Simulation summary

[PBEsol+U] KCrCl3 [C2/c, No. 15] (remark: without LO-TO splitting): highest zone-center phonon = 309 cm⁻¹
[r2SCAN] L12 Fe3Al: largest atomic moment = 2.58 μB, magnetisation = 1.74 T, size of the spin polarisation at Fermi level = 47 %, lead of parallel spins over the best other order = 136 meV per magnetic atom; vs experimental value: Fe3Al (Fm-3m): saturation magnetisation 1.1 T (293 K); Fe3Al (ordered bcc, Fm-3m): ordered moment 2.14 μB (for Fe, Fe site with eight Fe neighbours)
[r2SCAN+rVV10] NbNCl [Pmmn, No. 59]: volume = 17 Å³ per atom
[HSE06] foordite SnNb2O6: calculated band gap = 2.5 eV; vs experimental value: optical gap 2.33 eV (roughly, with about 2.45 eV in most powders from a flux, at an unstated temperature, by diffuse reflectance)
[PBE] La4Mn2P2O5 [R-3m]: magnetic moment = 0.0 μB per atom
[r2SCAN+U] Li2Fe2(SO4)2F3 [P1]: density = 2.94 g/cm³, energy above competing phases = 41 meV/atom
[PBE] LaBO3 [P212121, No. 19], NSP calculation: calculated least direct gap = 4.62 eV
[PBE] Sc2IrHg [Fm-3m, No. 225]: magnetic moment = 0.0 μB per atom
[r2SCAN] MnGa2As3 [Imm2, No. 44]: formation energy = -0.3 eV per atom
[r2SCAN] InGa2Al2Sb5 [C2, No. 5]: volume = 30 Å³ per atom
[r2SCAN] RaOs2O6 [Fd-3m, No. 227]: formation energy = -1.6 eV per atom
[r2SCAN] TiFe2P2 [I4/mmm, No. 139]: bulk modulus = 223 GPa
[HSE06] LaGdF6 [P-6m2]: calculated least direct gap = 8.89 eV, density = 6.53 g/cm³
[r2SCAN+U] CsV2F6 [Imma, No. 74]: density = 4.00 g/cm³, energy above competing phases = -37 meV/atom, states at Fermi level = 0.18 per eV per atom
[r2SCAN] ThCoP [P63/mmc, No. 194]: magnetic moment = 0.0 μB per atom
[r2SCAN+U] LiFe(TeO3)2 [P3]: magnetic moment = 0.0 μB per atom
[DD-r2SCANH] Mg(SO3F)2·2H2O [P-1, No. 2]: excess of the least direct gap over the band gap by DD-r2SCANH = 0.00 eV
[HSE06] Au2InGaSe4 [I222]: calculated band gap = 1.6 eV
[HSE06] Li4ZnN2 [R-3m, No. 166]: formation energy = -0.4 eV per atom
[r2SCAN] LiSn2As2 [R-3m, No. 166]: density = 5.51 g/cm³, cohesive energy = 3.06 eV/atom, states at Fermi level = 0.32 per eV per atom
[r2SCAN] CaZn2N2 [P-3m1, No. 164]: electronic permittivity by r2SCAN = 6.97
[spin-polarised G0W0@HSE06 (with PBE+U's spin-orbit coupling added)] rhombohedral double perovskite La2NiMnO6, start: HSE06: band gap by G0W0 from HSE06 with spin-orbit coupling = 3.30 eV, splitting of the conduction edge between the spins by G0W0 from HSE06 with spin-orbit coupling = 0.82 eV, margin from the conduction edge up to the lowest empty d level by G0W0 from HSE06 with spin-orbit coupling = 0.00 eV
[HSE06] LaAcSeS2 [Pnma]: calculated band gap = 1.7 eV
[HSE06] NaLiCu2O4 [Cm, No. 8]: calculated least direct gap = 2.32 eV
[r2SCAN] Ni6Ge2C [P-62m, No. 189]: density = 8.92 g/cm³, cohesive energy = 4.89 eV/atom, states at Fermi level = 0.288 per eV per atom
[r2SCAN+U] hausmannite (Mn3O4): formation energy = -2.1 eV per atom; vs experimental value: formation enthalpy -1387 kJ/mol (298 K)
[HSE06] LiBe(CO3)F [R3, No. 146]: calculated least direct gap = 8.54 eV, density = 1.89 g/cm³, energy above competing phases = -4 meV/atom
[PBE] La3Tb2Mg3 [Pn-3m, No. 224]: bulk modulus = 35 GPa
[PBE0] KNbF6 [F-43m]: magnetic moment = 0.0 μB per atom
[r2SCAN+rVV10] Rb2(N3)I [P4/mbm, No. 127]: volume = 26 Å³ per atom
[r2SCAN+U] Ca2Fe2O5 [P21/m, No. 11]: volume = 12 Å³ per atom; vs experimental value: Ca2Fe2O5 (Pnma): volume 12.40 Å³/atom (diffraction)
[r2SCAN] ScCo6SiP3 [P-6m2]: bulk modulus = 207 GPa